Simulation summary

ZrTa2W3 (P4/mmm) (on the lattice of ZrTa2Nb3) was studied in optB86b-vdW, where its electronic density of states near the Fermi level (within about 0.2 eV) equals 1.091 states/eV per atom.
YMnRuGe2 (F222, no. 22) was studied in r2SCAN+rVV10, where its net magnetic moment μ equals 0.58 μB per atom.
In5GaS8 (I-4, no. 82) (ε = +2% along [110], all other strain components zero) was studied in r²SCAN (remark: without LO-TO splitting), where its highest-frequency Γ mode without LO–TO splitting equals 321 cm⁻¹.
V4As2CN (P-3m1, no. 164) was studied in PBEsol, where its room-temperature resistivity equals 39.3 μΩ cm.
Within MACE-MPA-0 (machine-learned potential), Li2ZnGeTe4 (I-42m, no. 121) is found to have a V/N of 30.4 Å³/atom.
Within HSE06, GaIn3As4 (P-3m1, no. 164) (strained +1.5% in shear between [1-100] and [0001]) is found to have a calculated energy band gap of 0.00 eV. Measurements on unstrained In0.75Ga0.25As (alloy, F-43m) find a band gap of 0.57 eV (12 K, band-to-band photoluminescence peak).
Within DD-RSH-CAM, LiGaSbH (P3m1, no. 156) is found to have a calculated minimum direct band gap of 2.099 eV.
Within PBEsol, LaBiO2Se (I4mm, no. 107) (lattice fixed to that of LaBiO2Te) is found to have a lowest optical phonon frequency at Γ (imaginary shown as negative) of 37.56 cm⁻¹.